{"compound": "CrSnO2", "space_group": "R-3m", "system": "S substituting for O, 1 in 14", "method": "PBEsol", "density of states within about 0.4 eV of the Fermi level [states/eV per atom]": 0.243, "spin polarisation near the Fermi level [%]": 47.17, "net spin moment of the cell [μB]": 20.42, "largest spin moment on one atom [μB]": 2.540}
{"compound": "LaPdGa", "space_group": "P-6m2", "system": "Pt replacing Pd (Pt_Pd), with 5.56% platinum", "method": "HSE06", "density of states within about 0.4 eV of the Fermi level [states/eV per atom]": 0.622}
{"compound": "WC-type vanadium(III) nitride", "space_group": "P-6m2", "method": "N12", "density of states within about 0.4 eV of the Fermi level [states/eV per atom]": 0.267}
{"compound": "Co2FeSi", "space_group": "Fm-3m", "method": "AM05", "density of states within about 0.4 eV of the Fermi level [states/eV per atom]": 1.154, "spin polarisation near the Fermi level [%]": -67.09, "largest spin moment on one atom [μB]": 2.734, "expt.": "ordered moment 2.6 μB (L2_1 full Heusler, for Fe, 300 K, XMCD at L2)"}
{"compound": "CaAg4P2", "space_group": "Cmmm", "system": "neutral Ca self-interstitial (Ca_i), 35 atoms per supercell", "method": "BEEF-vdW", "density of states within about 0.4 eV of the Fermi level [states/eV per atom]": 0.235}
{"compound": "Nb3Mo2", "space_group": "I4/mmm", "system": "Fe replacing Mo (Fe_Mo), substitution level 1/10", "method": "PBEsol", "density of states within about 0.4 eV of the Fermi level [states/eV per atom]": 0.699}
{"compound": "Ti5V8", "space_group": "R-3m", "method": "PBEsol", "density of states within about 0.4 eV of the Fermi level [states/eV per atom]": 1.634}
{"compound": "A15 Ti3Ir", "space_group": "Pm-3n", "system": "Mo replacing Ir (Mo_Ir), substitution level 1/8", "method": "r²SCAN+SOC", "density of states within about 0.4 eV of the Fermi level [states/eV per atom]": 1.267}
{"compound": "Zr2Mo3Si4", "space_group": "P21/c", "system": "neutral Mo-site vacancy (V_Mo) (14-fold site), 36 atoms per supercell", "method": "r2SCAN", "density of states within about 0.4 eV of the Fermi level [states/eV per atom]": 0.499}
{"compound": "L12 scandium trialuminide", "space_group": "Pm-3m", "system": "neutral Al-site vacancy (V_Al), 32 atoms per supercell", "method": "rev-vdW-DF2", "density of states within about 0.4 eV of the Fermi level [states/eV per atom]": 0.354}
{"compound": "TaWMo2C4", "space_group": "P3m1", "system": "B replacing C (B_C) (next to 3 Ta and 3 W), substitution level 1/16", "method": "r²SCAN+rVV10", "density of states within about 0.4 eV of the Fermi level [states/eV per atom]": 0.366}
{"compound": "TaW2Mo", "space_group": "P4/mmm", "system": "Hf replacing Ta (Hf_Ta), substitution level 1/8", "method": "HSE12s", "density of states within about 0.4 eV of the Fermi level [states/eV per atom]": 0.364}
{"compound": "HfCoIn5", "space_group": "P4/mmm", "system": "Cd substituting for In (12-fold site), 1 in 20", "method": "LDA", "density of states within about 0.4 eV of the Fermi level [states/eV per atom]": 0.471}
{"compound": "Ti3Sn", "space_group": "Pm-3m", "system": "Ta substituting for Sn, 1 in 8", "method": "r²SCAN-L", "density of states within about 0.4 eV of the Fermi level [states/eV per atom]": 1.358}
{"compound": "ScHf2N3", "space_group": "P-3m1", "method": "SOGGA", "density of states within about 0.4 eV of the Fermi level [states/eV per atom]": 0.269}
{"compound": "Ti2Rh", "space_group": "I4/mmm", "system": "Pd replacing Rh (Pd_Rh), substitution level 1/9", "method": "r²SCAN+SOC", "density of states within about 0.4 eV of the Fermi level [states/eV per atom]": 0.587}
{"compound": "Hf8CN7", "space_group": "P2/m", "method": "PBEsol", "density of states within about 0.4 eV of the Fermi level [states/eV per atom]": 0.230}
{"compound": "YRhPtSi2", "space_group": "I-4m2", "system": "neutral Si vacancy, 25-atom cell", "method": "HSE06", "density of states within about 0.4 eV of the Fermi level [states/eV per atom]": 0.377}
{"compound": "TiNiGe", "space_group": "P4/nmm", "system": "neutral Ti antisite on the Ni site (Ti_Ni), 24 atoms per supercell", "method": "r2SCAN", "density of states within about 0.4 eV of the Fermi level [states/eV per atom]": 0.606}
{"compound": "L1₁-ordered PtCu", "system": "Ge replacing Pt (Ge_Pt), substitution level 1/16", "method": "SG4", "density of states within about 0.4 eV of the Fermi level [states/eV per atom]": 0.531}
{"compound": "Hf4NbN4", "space_group": "I4/m", "system": "neutral H interstitial, 36-atom cell", "method": "HSE06", "density of states within about 0.4 eV of the Fermi level [states/eV per atom]": 0.220}
{"compound": "TiNbW2N4", "space_group": "Pmm2", "system": "neutral W vacancy (site 1 of 2), 32-atom cell", "method": "LDA", "density of states within about 0.4 eV of the Fermi level [states/eV per atom]": 0.323}
{"compound": "La2YMn4Sn4", "space_group": "Immm", "method": "HSEsol", "remark": "not the ground state", "density of states within about 0.4 eV of the Fermi level [states/eV per atom]": 0.532, "spin polarisation near the Fermi level [%]": -61.17, "largest spin moment on one atom [μB]": 4.354}
{"compound": "LaW8C9", "space_group": "R3m", "system": "long dopant–dopant distance", "method": "AM05", "density of states within about 0.4 eV of the Fermi level [states/eV per atom]": 0.371}